Computed values

PBE predicts that Al2CoCu (Fm-3m) has a mean atomic volume of 12.5 Å³ per atom.
EAM (force field) gives delta-Al3Ni2 (P-3m1) a mean atomic volume of 15.7 Å³ per atom.
PBEsol gives CdZnS2 (P-4m2) (+2.4% biaxial strain in the (001) plane) a mean atomic volume of 22.1 Å³ per atom.
PBEsol gives AlGaIn2Sb4 (P-42m) a mean atomic volume of 31.7 Å³ per atom.
PBEsol predicts that diamond cubic tin (+1% (001) biaxial strain) has a mean atomic volume of 35.1 Å³ per atom. When unstrained Sn (Fd-3m) is measured, the volume is 34.19 Å³/atom (diffraction).
MACE-MPA-0 (machine-learned potential) predicts that CuInPt2 (P4/mmm) has a mean atomic volume of 15.9 Å³ per atom.
PBE predicts that ordered Cd0.25Hg0.75Se (P-43m) has a mean atomic volume of 30.8 Å³ per atom.
PBE gives ordered MgSe0.5S0.5 (P4/mmm) a mean atomic volume of 19.4 Å³ per atom.
r2SCAN gives B2 AuMg a mean atomic volume of 17.4 Å³ per atom. As measured, it has a volume of 17.31 Å³/atom (diffraction).
PET-OMAD-S (machine-learned potential) gives AlAg (P4/nmm) a mean atomic volume of 16.2 Å³ per atom. Experiment gives AlAg (R-3m) a volume of 17.18 Å³/atom (diffraction).
PET-OMat-S (machine-learned potential) predicts that B1 strontium selenide (pressure: 4 GPa) has a mean atomic volume of 28.8 Å³ per atom. As measured, SrSe (Fm-3m) at ambient pressure has a volume of 30.23 Å³/atom (diffraction).
r2SCAN predicts that HfN4RuTi2 (P4mm) has a mean atomic volume of 10.2 Å³ per atom.
r2SCAN predicts that TiP-type zirconium monoarsenide (+3.6% (0001) biaxial strain) has a mean atomic volume of 21.3 Å³ per atom. In experiments on unstrained ZrAs (P63/mmc), the volume is 20.16 Å³/atom (diffraction).
MACE-MPA-0 (machine-learned potential) predicts that Ag2S (silver sulfide) (Pn-3m) has a mean atomic volume of 27.2 Å³ per atom. Experiment gives Ag2S (P21/c) a volume of 18.95 Å³/atom (diffraction).
PBE gives pyrite-type osmium disulfide a mean atomic volume of 15.2 Å³ per atom. Experiment gives OsS2 (Pa-3) a volume of 14.79 Å³/atom (diffraction).
MACE-MPA-0 (machine-learned potential) gives NaNCO (R3m) (+1.2% biaxial strain in the (0001) plane) a mean atomic volume of 15.3 Å³ per atom. As measured, unstrained NaNCO (R3m) has a volume of 13.93 Å³/atom (diffraction).
rSCAN gives AlIn2N4Sc (Cmmm) a mean atomic volume of 11.3 Å³ per atom.
LDA gives L10 AuCu (P4/mmm) a mean atomic volume of 14.0 Å³ per atom. Experimentally, it has a volume of 14.39 Å³/atom (diffraction).
PBEsol predicts that CsNaS (P4/nmm) (pressure: 1 GPa) has a mean atomic volume of 28.2 Å³ per atom. Experiment gives CsNaS (P4/nmm) at ambient pressure a volume of 30.43 Å³/atom (diffraction).
Vashishta (force field) gives zinc-blende indium phosphide (-1% uniaxial deformation along [111]) a mean atomic volume of 25.2 Å³ per atom. As measured, unstrained InP (F-43m) has a volume of 25.27 Å³/atom (diffraction).
PET-OMat-S+D3(BJ) (machine-learned potential) gives AlGaN3Sc (P3m1) a mean atomic volume of 9.7 Å³ per atom.
EAM (force field) gives TaMo (P4/nmm) a mean atomic volume of 16.7 Å³ per atom.
PET-OMat-S (machine-learned potential) predicts that As2CaMg2 (P-3m1) (pressure: 4 GPa) has a mean atomic volume of 22.1 Å³ per atom. In the lab, As2CaMg2 (P-3m1) at ambient pressure shows a volume of 23.26 Å³/atom (diffraction).
PBEsol predicts that CNNbTi (P4/mmm) has a mean atomic volume of 10.2 Å³ per atom.
PBEsol gives ScGaN2 (P3m1) (at 15 GPa) a mean atomic volume of 11.7 Å³ per atom.
PBEsol gives ReTi (Pm-3m) a mean atomic volume of 14.6 Å³ per atom. In the lab, ReTi (Pm-3m) shows a volume of 14.95 Å³/atom (diffraction).
PBE gives hcp osmium (pressure: 4.5 GPa) a mean atomic volume of 14.1 Å³ per atom. In experiments on Os (P63/mmc) at ambient pressure, the volume is 13.98 Å³/atom (diffraction).
SCC-DFTB (tight binding) predicts that hexagonal diamond Si (P63/mmc) has a mean atomic volume of 20.4 Å³ per atom. As measured, Si (Fd-3m) has a volume of 20.02 Å³/atom (298 K, diffraction).
PET-OMat-S (machine-learned potential) predicts that AlBN2 (P3m1) (+1.2% biaxial strain in the (10-10) plane) has a mean atomic volume of 8.5 Å³ per atom.
PET-OMAD-S+D3(BJ) (machine-learned potential) predicts that delafossite ScCuO2 (R-3m) (at 7.5 GPa) has a mean atomic volume of 11.7 Å³ per atom. In experiments on ScCuO2 (R-3m) at ambient pressure, the volume is 12.75 Å³/atom (diffraction).
r2SCAN predicts that LaAlGe (lanthanum aluminum germanide) (P4/nmm) has a mean atomic volume of 23.0 Å³ per atom. As measured, LaAlGe (I41md) has a volume of 23.23 Å³/atom (diffraction).
PBE predicts that LiPd (P-6m2) has a mean atomic volume of 14.1 Å³ per atom. In the lab, it shows a volume of 13.70 Å³/atom (diffraction).